First-principles data

1. In₂SnTe (I4̄2d, tetragonal): DFT-HSE06 computed energy band gap 0.24 eV
2. SrIn2P2 (R-3m): optB88-vdW (remark: doubtful: the gap is so narrow that the bands may be crossed or inverted) computed energy band gap 0.08 eV
3. Be₂SnPbSb₄ (I4̄, tetragonal): HSEsol computed energy band gap 0.00 eV
4. Sr₂TiNbO₆ (I4/m, tetragonal), uniaxial strain ∥ [110]: +3%: DFT-HSE06 computed energy band gap 0.00 eV
5. Li2SrSiO4 (I-42m): DFT-HSE06 computed energy band gap 6.95 eV
6. Al, uniaxial strain ∥ [111]: -1.2%: DFT-PBEsol computed energy band gap 0.00 eV; vs experimental value: unstrained Al (Fm-3m): band gap 0 eV (a metal, no gap)
7. GdCuO₂ (P6₃/mmc, hexagonal), at a pressure of 1.5 GPa: DFT-r2SCAN computed energy band gap 2.75 eV
8. Be2CdZn2S5 (R3m), +3% biaxial strain in the (11-20) plane, other dimensions held: DFT-HSE06 computed energy band gap 2.89 eV
9. Sn₂Si₂CGe₃ (Amm2, orthorhombic), at a pressure of 6 GPa: DFT-r2SCAN computed energy band gap 0.00 eV
10. Ti₂Rh (I4/mmm, tetragonal), biaxially strained by -3.6% in the (001) plane: DFT-PBEsol computed energy band gap 0.00 eV; vs experimental value: unstrained Ti2Rh (phase not stated): band gap 0 eV (a metal, no gap)
11. Ba2Mg3In (R-3m): DFT-PBEsol computed energy band gap 0.00 eV
12. LiS₂ (P2₁/c, monoclinic): DFT-HSE06 computed energy band gap 1.36 eV
13. InGaZnO₄ (R3m, rhombohedral), uniaxial [0001] strain of +2%, laterally clamped: r2SCAN+D4 computed energy band gap 1.68 eV; vs experimental value: unstrained InGaZnO4 (R-3m): band gap 3.27 eV (powder, optical gap)
14. Ba₂CaSeO₆ (Fm3̄m, cubic): DFT-HSE06 computed energy band gap 4.48 eV
15. FrCsPb₂F₆ (Fm3̄m, cubic): DSH computed energy band gap 5.51 eV
16. Ac₂YTl₃Te₆ (C2/m, monoclinic), (010) biaxial strain, ε_∥ = +2%, ε_⊥ = 0: DFT-PBEsol computed energy band gap 0.97 eV
17. Hf₂TiS₃ (P6̄2c, hexagonal): DFT-HSE06 computed energy band gap 0.00 eV
18. Sr₂TiO₄ (Pbam, orthorhombic), lattice parameters set to Sr₂HfO₄ values: GW (G₀W₀@PBEsol) computed energy band gap 4.45 eV; vs experimental value: unstrained Sr2TiO4 (Ruddlesden-Popper n=1 layered perovskite, tetragonal, I4/mmm): band gap 3.33 eV (powder, UV-Vis diffuse reflectance)
19. Al₂Zr₂Zn (I4/mmm, tetragonal): r2SCAN+rVV10 computed energy band gap 0.00 eV
20. InTaO₄ (Cmmm, orthorhombic), uniaxial strain ∥ [100]: -1%: DD-RSH-CAM computed energy band gap 5.10 eV
21. YSc2AlN4 (Pmmm): DFT-r2SCAN computed energy band gap 0.65 eV
22. ZnTl₂SnAs₄ (I4̄2m, tetragonal), lattice parameters set to ZnTl₂SnP₄ values: HISS computed energy band gap 0.58 eV
23. double perovskite Ba₂HoSbO₆, biaxially strained by -1.5% in the (001) plane: PBE0-1/3 (remark: not the ground state) computed energy band gap 7.32 eV
24. Sc₃Se₂S₂ (C2/m, monoclinic): r2SCAN+D3(BJ) computed energy band gap 0.00 eV